We ran Boltzmann equation in PET-MAD, on a structure that the potential relaxed and DFT didn't on Al4ZnP4S (space group No. 44) (temperature: 300, grain: 20) and found that its share of the lattice thermal conductivity that is tunnelling between modes at 300 K by the Boltzmann equation in a learned potential is 1.00 %, its share of the heat-carrying phonons' scattering that is by four-phonon collisions at 300 K by the Boltzmann equation in a learned potential is 9.3 %, its free path beyond which half of the heat is carried at 300 K by the Boltzmann equation in a learned potential is 56.7 nm, its lattice thermal conductivity along a at 300 K by the Boltzmann equation in a learned potential is 19.18 W/(m K), its lattice thermal conductivity along b at 300 K by the Boltzmann equation in a learned potential is 20.27 W/(m K) and its lattice thermal conductivity along c at 300 K by the Boltzmann equation in a learned potential is 8.69 W/(m K).
We ran r2SCANh on VGaO4 (space group No. 12) and found that its calculated least direct gap is 3.58 eV, its calculated band gap with spin-orbit coupling is 3.47 eV, its density is 4.56 g/cm³ and its energy above competing phases is 26 meV/atom.
When Ca2N (space group R-3m) is calculated with vdW-DF3-opt2, the energy of formation is -0.9 eV per atom.
We ran r2SCANh on MgTe2 (space group No. 58) and found that its volume is 30 Å³ per atom. Experiment gives MgTe2 (Pa-3) a volume of 28.89 Å³/atom (diffraction).
When SnAg3 (space group No. 139) is calculated with r2SCAN+rVV10, the energy of formation is 0.0 eV per atom. Experimentally, SnAg3 (Pmmn) has a formation enthalpy of -18.8 kJ/mol (extrapolated from measurements at 327 to 427 K, at 298 K, by electromotive force measurements).
We ran DFT-HSE06 on BaB2Se6 (space group No. 64) and found that its calculated band gap is 2.6 eV.
We ran r2SCAN+rVV10 on HgIn2Te4 (space group R3) and found that its density is 5.94 g/cm³, its energy above competing phases is 23 meV/atom and its cohesive energy is 2.65 eV/atom. Experiment gives HgIn2Te4 (phase not stated) a density of 6.3 g/cm³.
When MnAg3 (space group Cmmm) is calculated with DFT-r2SCAN, the density is 9.26 g/cm³, the energy above competing phases is 69 meV/atom, the cohesive energy is 2.90 eV/atom and the states at Fermi level is 0.37 per eV per atom.